With LAK, we obtain for K<sub>3</sub>CdB<sub>5</sub>O<sub>10</sub> (P2<sub>1</sub>/c) a lattice constant a of 7.527 Å, a lattice constant b of 18.764 Å, a lattice constant c of 8.402 Å and a cell angle β of 120.58 degrees. With BLYP, we obtain for sinoite (disilicon dinitride oxide) a lattice constant a of 8.989 Å, a lattice constant b of 5.581 Å and a lattice constant c of 4.931 Å. Experiment gives it a = 8.872, b = 5.492, c = 4.849 Å (diffraction, on the paper's own axes). With PBEsol, we obtain for zinc-blende gallium nitride (F-43m) a lattice constant a of 4.498 Å. Experimentally, GaN (F-43m) has a = 4.52 Å (3C, 298 K). With MS2, we obtain for CaCu5-type lanthanum pentanickel a lattice constant a of 4.941 Å and a lattice constant c of 3.908 Å. When it is measured, a = 5.014, c = 3.983 Å (CaCu5 type). Calculations on hexagonal yttrium indium oxide (P6<sub>3</sub>cm) with r2SCAN yield a lattice constant a of 6.288 Å and a lattice constant c of 12.270 Å. As measured, it has a = 6.26, c = 12.249 Å (hexagonal YMnO3 type). Calculations on InF<sub>3</sub> (indium fluoride) (R-3c) with optB86b-vdW yield a lattice constant a of 5.198 Å and a lattice constant c of 14.765 Å. Measurements on InF3 (R-3c) find a = 5.41, c = 14.377 Å (diffraction). Calculations on wurtzite cadmium selenide (P6<sub>3</sub>mc) with r2SCANh yield a lattice constant a of 4.335 Å and a lattice constant c of 7.062 Å. Experimentally, it has a = 6.05 Å. With HSE06, we obtain for CdI2-type titanium dichloride a lattice constant a of 3.700 Å and a lattice constant c of 6.765 Å. Experimentally, it has a = 3.561, c = 5.875 Å. Calculations on MnIrSn (F-43m) with PBE0 yield a lattice constant a of 6.168 Å. When MnIrSn (F-43m) is measured, a = 6.182 Å (diffraction). Calculations on CrF<sub>2</sub> (chromium(II) fluoride) (P2<sub>1</sub>/c) with PBEsol yield a lattice constant a of 3.612 Å, a lattice constant b of 4.601 Å, a lattice constant c of 5.447 Å and a cell angle β of 120.45 degrees. In experiments on CrF2 (P21/c), a = 3.513, b = 4.713, c = 5.565 Å (293 K, powder XRD, on the paper's own axes). Calculations on D022 VNi3 (I4/mmm) with r2SCAN+rVV10 yield a lattice constant a of 3.479 Å and a lattice constant c of 7.109 Å. In the lab, VNi3 (I4/mmm) shows a = 3.543, c = 7.221 Å. Calculations on ZrSeS (P3m1) with HSE06 yield a lattice constant a of 3.734 Å and a lattice constant c of 6.721 Å. Calculations on Ca3Ga3TaSi2O14 (P321) with rVV10 yield a lattice constant a of 8.192 Å and a lattice constant c of 5.030 Å. Experiment gives it a = 8.107, c = 4.982 Å (single crystal, single-crystal X-ray diffraction). With vdW-DF3-opt2, we obtain for BaAl<sub>4</sub>Se<sub>7</sub> (Pc) a lattice constant a of 7.654 Å, a lattice constant b of 6.522 Å, a lattice constant c of 14.674 Å and a cell angle β of 121.25 degrees. Calculations on tetragonal lead titanate (P4mm) with r2SCAN+D3 yield a lattice constant a of 3.867 Å and a lattice constant c of 4.256 Å. Measurements on it find a = 3.904, c = 4.152 Å (tetragonal perovskite, 300 K). Calculations on Sc<sub>5</sub>Sn<sub>3</sub> (P6<sub>3</sub>/mcm) with RPBE yield a lattice constant a of 8.533 Å and a lattice constant c of 6.164 Å. In the lab, it shows a = 8.35, c = 6.055 Å (diffraction). With HSE06+D3, we obtain for tetragonal Mn2B (I4/mcm) a lattice constant a of 5.327 Å and a lattice constant c of 4.621 Å. In experiments on it, a = 5.148, c = 4.208 Å (CuAl2 type, X-ray diffraction). With optB86b-vdW, we obtain for Pt<sub>5</sub>Se<sub>4</sub> (P2<sub>1</sub>/c) a lattice constant a of 6.641 Å, a lattice constant b of 4.651 Å, a lattice constant c of 11.227 Å and a cell angle β of 101.42 degrees. In the lab, it shows a = 6.577, b = 4.61, c = 11.122 Å (X-ray diffraction, on the paper's own axes). With rVV10, we obtain for Cu2Sb (P4/nmm) a lattice constant a of 4.069 Å and a lattice constant c of 6.205 Å. In the lab, it shows a = 4.001, c = 6.103 Å (295 K, powder XRD). Calculations on orthorhombic lead bromide with revTPSS yield a lattice constant a of 8.025 Å, a lattice constant b of 4.752 Å and a lattice constant c of 9.677 Å. In the lab, PbBr2 (Pnma) shows a = 8.068, b = 4.767, c = 9.466 Å (diffraction, on the paper's own axes). With RPBE, we obtain for hcp cobalt (P6<sub>3</sub>/mmc) a lattice constant a of 2.517 Å and a lattice constant c of 4.072 Å. Measurements on it find a = 2.5, c = 4.1 Å (hexagonal). Calculations on RbSb (P2<sub>1</sub>2<sub>1</sub>2<sub>1</sub>) with RPBE yield a lattice constant a of 7.522 Å, a lattice constant b of 7.724 Å and a lattice constant c of 13.362 Å. Experimentally, it has a = 7.197, b = 7.315, c = 12.815 Å (diffraction, on the paper's own axes). With PBE+D3, we obtain for orthorhombic SiP (Cmc21) a lattice constant a of 3.500 Å, a lattice constant b of 20.403 Å and a lattice constant c of 13.205 Å. In experiments on it, a = 3.526, b = 20.563, c = 13.666 Å (293 K, diffraction, on the paper's own axes). With vdW-DF3-opt2, we obtain for Cs<sub>2</sub>ZnSn<sub>3</sub>Se<sub>8</sub> (P2<sub>1</sub>2<sub>1</sub>2<sub>1</sub>) a lattice constant a of 7.816 Å, a lattice constant b of 12.450 Å and a lattice constant c of 18.416 Å. As measured, it has a = 7.815, b = 12.653, c = 18.375 Å (293 K, diffraction, on the paper's own axes). With r2SCAN0, we obtain for α-quartz germanium dioxide a lattice constant a of 4.992 Å and a lattice constant c of 5.641 Å. In the lab, GeO2 (P3121) shows a = 4.987, c = 5.652 Å (α-quartz type, 299 K). With HSEsol, we obtain for orthorhombic lanthanum ferrite (Pnma) a lattice constant a of 5.527 Å, a lattice constant b of 7.775 Å and a lattice constant c of 5.493 Å. Measurements on it find a = 3.92 Å (perovskite, on the paper's own axes). With SCAN, we obtain for CuF (copper(I) fluoride) (F-43m) a lattice constant a of 4.771 Å. With PBE+D3, we obtain for B33 HfPt a lattice constant a of 3.345 Å, a lattice constant b of 10.276 Å and a lattice constant c of 4.293 Å. Calculations on KCu4AsS4 (P21) with HSEsol yield a lattice constant a of 6.505 Å, a lattice constant b of 6.365 Å, a lattice constant c of 9.474 Å and a cell angle β of 103.26 degrees. With HSE06, we obtain for Na<sub>2</sub>O<sub>2</sub> (sodium peroxide) (P-62m) a lattice constant a of 6.197 Å and a lattice constant c of 4.457 Å. When it is measured, a = 6.22, c = 4.47 Å. Calculations on 1T-tin diselenide (P-3m1) with r2SCAN yield a lattice constant a of 3.841 Å and a lattice constant c of 6.527 Å. Experimentally, it has a = 3.811, c = 6.141 Å (diffraction). Calculations on NiCO3 (R-3c) with optB86b-vdW yield a lattice constant a of 4.607 Å and a lattice constant c of 14.599 Å. As measured, it has a = 4.598, c = 14.723 Å (calcite type, 299 K, X-ray diffraction).